At the r²SCAN level, Si4Ti5 (Pnma) shows a net spin moment of 0.0 Bohr magnetons per atom.
At the r²SCAN level, MnBeB3 (P21/m) shows a net spin moment of 0.0 Bohr magnetons per atom.
According to Meep, on r2SCAN with the gap of HSE06, Li5Ag2CuMg4Ge4Te16 (P1) has a wire grid polarizer contrast ratio at 248 nm of 48.7 dB and a pass-axis transmittance of the wire grid at 248 nm of 42 %.
At the phonons at Γ and the response to a field (r2SCAN) level, AgScTe2 (P-42_1m) shows a static permittivity entered in the AMSET transport calculation of 26.3 and an effective POP energy of 24 meV.
At the r²SCAN level, Sc3SeTe (P6_3mc) (remark: the magnetic order is undecided) shows a net spin moment of 0.0 Bohr magnetons per atom.
At the PBEsol level, BPZr2 (P6_3/mmc) shows a ΔEf of -1.0 eV atom⁻¹.
According to HSE06, GeK6NaO7PS (P2_1) has a calculated minimum vertical gap between the valence and conduction bands of 4.10 eV, a density ρ of 2.40 g/cm³ and an E_hull (compound itself excluded from the hull) of 64 meV/atom.
At the Meep, on r2SCAN+U with the gap of HSE06 level, MnNb2O6 (Pbcn) (gap: HSE06, wavelength: 193, period: 100, width: 30, height: 150) shows a wire grid polarizer contrast ratio at 193 nm of 37.3 dB and a pass-axis transmittance of the wire grid at 193 nm of 22 %.
At the r2SCAN+U+rVV10 level, Cl2FW (Cmcm) shows a min ω_opt(Γ) over both magnetic orders of 77 1/cm and a spin-phonon shift at the Brillouin zone centre of 74 1/cm.
According to r²SCAN, Li2Ba3Zr(PO4)4 (P3) has a ΔEf of -3.0 eV atom⁻¹.
At the Boltzmann equation in PET-OMat, on a structure that the potential relaxed and DFT didn't level, Ac2Cu2O5 (Pbam) (temperature: 300) shows a coherence (tunnelling) conductivity normalised to total κL at 300 K (BTE, MLIP force constants) of 21.01 %, a MLIP-BTE ratio of four-phonon to total scattering for heat-conducting modes at T = 300 K of 10.2 %, a phonon MFP at 50% of cumulative κL at 300 K from the Boltzmann transport equation with an MLIP of 5.5 nm, a lattice thermal conductivity along the a axis at 300 K from the Boltzmann transport equation with a machine learning interatomic potential of 1.81 W m-1 K-1, a lattice thermal conductivity along the b axis at 300 K from the Boltzmann transport equation with a machine-learning potential of 1.48 W m-1 K-1 and a c-axis κ_lat at 300 K from Boltzmann transport with a machine-learned force field of 3.00 W m-1 K-1.
According to r²SCAN, Mg2ZrSnO6 (R3) has a ΔEf of -2.8 eV atom⁻¹.
According to r2SCAN+rVV10, the Nb5Zr(10-10) surface (P-3m1) has a work function Φ of 3.8 eV.
Experiment gives IrSbS (Pca21) a volume of 18.23 Å³/atom (diffraction). According to r2SCAN+D4, tolovkite (IrSbS) (P213) has an average volume per atom of 18 Å³/atom.
At the phonons alone in r2SCAN, at 300 K level, C2Mo3 (C2/m) shows an electron λ_mfp (300 K, r2SCAN) of 1.5 nm.
At the an optimally tuned hybrid (PBE-based, with a spin-orbit correction) level, BiAsO3 (P21/c) shows a calculated smallest vertical gap minus fundamental gap at the optimally tuned hybrid level of 0.37 eV.
According to Boltzmann equation in r2SCAN, AgB3O5 (Pna2_1) (temperature: 300) (remark: relaxed again to a c axis 6% shorter than its try's) has a Tr(κL)/3 at 300 K from DFT (r2SCAN) and the Boltzmann transport equation of 1.72 W m-1 K-1, a minimum over directions of the lattice thermal conductivity κl at 300 K from r2SCAN Boltzmann transport of 1.41 W m-1 K-1, a max/min LTC anisotropy at 300 K (DFT-r2SCAN + BTE) of 1.64, a mean fractional phonon linewidth ⟨Γ/ω⟩ at T = 300 K from r²SCAN of 2.7 % and an off-diagonal share of κ_lat at 300 K with the r2SCAN meta-GGA of 27 %.
At the r2SCAN+U level, Ba2CuO6U (I4/m) (temperature: 300) shows a relative weight of four-phonon processes in the scattering of heat-conducting phonons at 300 K (r2SCAN+U Boltzmann transport) of 18.3 % and a r2SCAN+U BTE phonon MFP at 50% thermal conductivity accumulation at 300 K of 2.3 nm.
At the r²SCAN level, K4Ag2InAlAs4 (C2/m) shows a density ρ of 4.29 g/cm³, an E_hull (compound itself excluded from the hull) of 31 meV/atom and an E_coh per atom of 2.75 eV atom⁻¹.
According to Boltzmann equation in r2SCAN+U, Ni2O4Pt (Cmmm) (temperature: 300) has a mean relative phonon linewidth at 300 K (BTE, r2SCAN+U) of 2.31 % and an off-diagonal share of the phonon thermal conductivity at 300 K in an r2SCAN+U BTE calculation of 1.12 %.
At the r2SCAN+rVV10 level, Ge3Te4 (P-3m1) (treated as non-magnetic) shows a density ρ of 6.24 g/cm³, an E_coh per atom of 3.21 eV atom⁻¹ and a total density of states (TDOS) at EF of 0.33 per eV per atom.
At the Eliashberg theory (on r2SCAN's linear response, with PBEsol's spin-orbit correction) level, NbTaTe6 (Amm2) (spin-orbit: if heavy) shows a superconducting critical temperature Tc (isotropic Migdal–Eliashberg, r2SCAN, with any spin–orbit coupling correction) of 0.8 K, a superconducting transition temperature from anisotropic Eliashberg theory in r2SCAN, including any correction for spin-orbit coupling of 0.9 K, a r2SCAN electron-phonon coupling constant λ including any spin-orbit correction of 0.50, an α²F-weighted log-average phonon energy from r2SCAN, including any correction for SOC of 11.0 meV, a Sommerfeld coefficient γ (r2SCAN, SOC-corrected where applicable) of 12.70 mJ/(mol K²) and an intrinsic London penetration depth from r²SCAN, with any correction for spin-orbit coupling of 86 nm.
According to r²SCAN, N2RhY (R-3m) (temperature: 300) has a lattice thermal conductivity κL in the c direction at 300 K from the phonon BTE with the r2SCAN functional of 30.17 W m-1 K-1.
According to r²SCAN, the Ge3Hf4O16Rb4(021) surface (Pba2) (remark: perhaps lowered by a distortion) has an E_surf of 0.8 J/m^2.
At the HSE06 level, CdO11V4 (C2/m) shows a calculated electronic band gap of 3.0 eV.
When Mo3O12Sm2 (phase not stated) is measured, the density is 5.36 g/cm³. At the r2SCAN+U level, Mo3O12Sm2 (Pba2) shows a density ρ of 4.38 g/cm³ and an E_hull (compound itself excluded from the hull) of 15 meV/atom.
At the r²SCAN level, Ba4NiO5 (P4/nmm) shows a wavenumber of the lowest optical phonon at the Γ point of 30 1/cm.
At the r²SCAN level, the (10-2) surface of Ca3WO6 (P21/c) (remark: perhaps lowered by a distortion) shows an E_surf of 1.1 J/m^2.
According to Boltzmann equation in PET-OMat, on a structure that the potential relaxed and DFT didn't, trirutile O6Ta2V (temperature: 300, grain: 50) has a mean frequency-normalised phonon linewidth at 300 K from MLIP-based Boltzmann transport of 2.48 %, a coherence (tunnelling) conductivity normalised to total κL at 300 K (BTE, MLIP force constants) of 5.98 %, a MLIP-BTE ratio of four-phonon to total scattering for heat-conducting modes at T = 300 K of 11.0 % and a phonon MFP at 50% of cumulative κL at 300 K from the Boltzmann transport equation with an MLIP of 29.7 nm.
According to r2SCAN+U, CoK3O4 (P2_13) (treated as non-magnetic) has a ΔEf of -1.3 eV atom⁻¹.
At the r2SCAN+U level, BaCuKO3 (Pbca) shows a ΔEf of -1.6 eV atom⁻¹.
At the r²SCAN level, BiMo2NaO6 (Fm-3m) shows a ΔEf of -1.7 eV atom⁻¹.